Calculated properties

Formula	Symmetry	Case	Functional	Remark	Result	measured
rock-salt InSb	Fm-3m	-	DFT (PBEsol)	-	lattice parameter along the a axis 6.039 Å; theoretical density 7.136 g/cc; ⟨d_NN⟩ 3.019 Å; minimum distance from In to its nearest neighbors 3.019 Å; maximum distance from In to its first-shell neighbors 3.019 Å	InSb (F-43m): density = 5.775 g/cm³ (298 K)
GeSi9	I-4m2	-1.6% uniaxial strain along [100]	DFT (PBE)	-	calculated E_g^dir 0.431 eV	-
TlPbI2Br	P4/mmm	at a pressure of 1.5 GPa	DFT (PBEsol)	-	relative volume change -6.347 %	-
InGaS3	R32	+1.6% biaxial strain in the (0001) plane, other dimensions held	HSE06@PBE	-	calculated E_gap 1.06 eV	unstrained InGaS3 (P61): band gap = 2.73 eV (imaging spectroscopic ellipsometry)
AgInTe2	R3m	-0.8% biaxial strain in the (11-20) plane	DFT (PBEsol)	-	lattice parameter c 19.18 Å; theoretical density 7.499 g/cc; ⟨d_NN⟩ 2.845 Å; minimum distance from Te to its nearest neighbors 2.759 Å; maximum distance from Te to its first-shell neighbors 2.970 Å; strain component in the direction normal to (11-20) 1.110 %	unstrained AgInTe2 (chalcopyrite, I-42d): density = 6.12 g/cm³ (X-ray)
In2AlP2As	P3m1	-	r2SCAN meta-GGA	-	conduction-band effective mass 0.10 m_e	-
Sn4Pb9Si3	P3m1	-	DFT (PBEsol)	-	electronic density of states near the Fermi level (within about 0.4 eV) 0.333 states/eV per atom	-
Ga3NSe3	P-62m	-	PET-OMat-S+D3(BJ) (machine-learned potential)	-	elastic stiffness coefficient c11 14.15 GPa; elastic stiffness coefficient c12 6.33 GPa; elastic stiffness coefficient c13 -1.16 GPa; elastic stiffness coefficient c33 115.8 GPa; elastic stiffness coefficient c44 -34.40 GPa	-
LuNbO4	P-4m2	-	DFT (PBEsol)	-	lattice parameter along the a axis 3.535 Å; lattice parameter c 5.301 Å; theoretical density 8.322 g/cc; ⟨d_NN⟩ 2.062 Å	-
Hg2STe	P3m1	-	DFT (PBEsol)	-	elastic stiffness coefficient c44 11.84 GPa; Voigt-Reuss-Hill Poisson ratio ν_VRH 0.369; longitudinal acoustic velocity (polycrystalline average) 2.909 km/s; polycrystalline shear wave velocity 1.327 km/s; Debye temperature Θ_D from the average sound velocity 143.5 K	-
CsBiV2O7	Pmc21	-	PBE+U	-	cell volume per atom 14.5 Å³/atom	-
ScInN2	P3m1	under biaxial strain of -3% in the (0001) plane, other dimensions fixed	GW (G0W0@PBE)	-	calculated E_g^dir 2.407 eV	-
EuDy2S4	Pnma	-	PBE+U	4f levels left out	calculated E_g sampled on the k-grid (possibly larger than the full-zone gap, set to 0 when less than 0.1 eV) 1.29 eV	-
WMoS3Se	P3m1	-3.6% strain along [0001], no Poisson relaxation	GFN1-xTB (tight binding)	-	calculated E_g^dir 1.234 eV	-
Co4HfZrSi4	Cmmm	ε_[010] = -1.5%, uniaxial	DFT (PBE)	-	maximum distance from Zr to its first-shell neighbors 3.026 Å; average transverse strain 0.465 %	-
Sn3ZnO4	P-1	-	PBE+D3(BJ)	-	theoretical density 5.815 g/cc; ⟨d_NN⟩ 2.094 Å; lattice parameter along the a axis 5.934 Å; b 5.988 Å; lattice parameter c 8.036 Å	-
Al7As4Sb3	R3m	(0001) plane strained biaxially by +1%	PET-OMAD-S (machine-learned potential)	-	strain energy per atom 1.819 meV per atom; average in-plane stress (tensile positive) 1.142 GPa	-
Mn2P2S3Se3	R3	(0001) plane strained biaxially by -0.5%	r2SCAN+rVV10	-	cell volume per atom 21.7 Å³/atom	-
NaPb	P4/mmm	-	SevenNet-l3i5 (machine-learned potential)	without LO-TO splitting	highest optical phonon frequency at Γ 143 1/cm	-
Pt2Co3Si10	R-3m	-	DFT (PBE)	-	electronic density of states near the Fermi level (within about 0.4 eV) 0.236 states/eV per atom	-
MgZn2O3	Cm	Cm-type order, 44% pairs of dissimilar atoms	PBE0@PBE	-	calculated E_gap 3.78 eV	MgZn2O3 (alloy, P63mc): band gap = 3.99 eV (film, optical transmission)
HfTa3C4	C2/m	(100) plane strained biaxially by -1%	DFT (PBEsol)	-	electronic density of states near the Fermi level (within about 0.2 eV) 0.277 states/eV per atom; strain energy per atom 4.594 meV per atom; average in-plane stress (tensile positive) -6.620 GPa	-
Pd2Ni2SiGe3	Pm	(001) plane strained biaxially by +3%	DFT (PBEsol)	-	lattice parameter along the a axis 5.649 Å; b 3.590 Å; lattice parameter c 5.748 Å; theoretical density 8.210 g/cc; ⟨d_NN⟩ 2.396 Å; minimum distance from Ge to its nearest neighbors 2.402 Å	-
MgZn3O4	P3m1	+3% uniaxial strain along [0001]	DFT-LDA	-	strain energy per atom 4.708 meV per atom; σ (uniaxial, tension positive) 4.497 GPa	-